Simulation summary

1. titanium nickel phosphide Ti4Ni2P3 (Amm2): DFT (PBEsol) crystallographic density Dx 5.78 g/cc, ΔE vs. competing phases 12 meV per atom, density of states at the Fermi energy 0.58 per eV per atom
2. zirconium tin oxide ZrSnO4 (Cmmm), Sc atom occupying a Zr lattice site: the study of a defect (r²SCAN, against HSE06's band edges, with one trapped carrier's self-interaction removed) dopant E_form (mid-gap Fermi level) 0.46 eV
3. lithium strontium phosphide LiSrP (P6_3/mmc): hybrid DFT (HSE06) calculated minimum direct band gap 2.18 eV, bandgap calculated with spin–orbit coupling (SOC) 2.04 eV
4. Tb5Ge3C (P-31m), no spin: DFT (r2SCAN) cell volume per atom 23.4 A^3/atom
5. intermetallic BaPd3Cu2(30-31) (P6/mmm): r²SCAN+rVV10 electron work function 3.70 eV
6. NH3BH3 (Cmc21): r²SCAN+rVV10 cell volume per atom 7.4 A^3/atom [experimental value: NH3BH3 (Pmn21): volume 8.22 Å³/atom (200 K, diffraction)]
7. Th2Al (I4/mcm): r²SCAN+rVV10 crystallographic density Dx 9.76 g/cc, ΔE vs. competing phases -2 meV per atom, atomization energy per atom 5.73 eV per atom, density of states at the Fermi energy 0.95 per eV per atom [experimental value: density 9.63 g/cm³ (CuAl2 type (C16), calculated from measured cell, X-ray)]
8. TiSi26C27(110) (F-43m): DFT (r2SCAN) ionization potential 5.63 eV
9. Ba2Cd2P2O11Se (P2_1/c): an estimate of Ce³⁺'s light (r²SCAN+U ΔSCF and a learned potential's force constants, scaled to measurement) estimated photon energy of 5d → 4f emission from trivalent cerium 3.52 eV
10. bcc niobium(110): r²SCAN+rVV10 surface energy γ 2.49 J/m^2 [experimental value: Nb (Im-3m): mean surface energy 2.1 J/m² (high temperature, printed temperature unit doubtful)]
11. Ti2SiC MAX phase(10-10): learned potential, on a structure that it relaxed and DFT didn't Cl adsorption energy from a machine-learned potential (geometry optimized with that potential, not DFT) -1.80 eV, OH adsorption energy from a machine learning potential (structure relaxed with that potential, not DFT) -1.09 eV, MLIP adsorption energy of Cl relative to that of OH (MLIP-relaxed structure, no DFT relaxation) -0.71 eV
12. barium tungsten oxide Ba3W2O9 (R-3c): r²SCAN (on a learned potential's structures, which DFT didn't relax again where its forces were small, with any size correction from that potential's own relaxations) lowest energy barrier for long-range migration of interstitial Cu 0.737 eV
13. HfNb3C4 (Pm-3m): DFT (LDA) cell volume per atom 11.1 A^3/atom
14. alpha-germanium nitride: r²SCAN+rVV10 energy separation to the next conduction band at the CBM 1.65 eV, closest approach in energy of the top valence band to the next lower band around the VBM 0.37 eV, lowest hole effective mass in any crystal direction 0.50 m0, hole effective mass in the heaviest direction 45.79 m0, depth of the highest opposite-spin valence state below the valence band maximum 0.00 eV, splitting between the top two valence bands at the VBM 0.54 eV
15. zinc cobalt oxide Zn2Co3O8 (P4_332): DFT (r2SCAN) net spin moment 0.00 μ_B/atom
16. TmPb2SbO6 (R-3): hybrid DFT (HSE06) crystallographic density Dx 9.46 g/cc, ΔE vs. competing phases 40 meV per atom